DFT results

compound, symmetry, measured, functional, volume [Å³/atom]
orthorhombic K2ZnGe2O6, "C2221, #20", -, DFT-r2SCAN, 15
monoclinic Mg2V2O7, "C2/c, #15", Mg2V2O7 (P-1): volume 12.13 Å³/atom (diffraction), DFT-r2SCAN, 13
monoclinic LiTlHPO3, "C2, #5", volume 13.84 Å³/atom (diffraction), r2SCAN+rVV10, 13
Ca4P2O, I4/mmm, -, DFT-r2SCAN, 22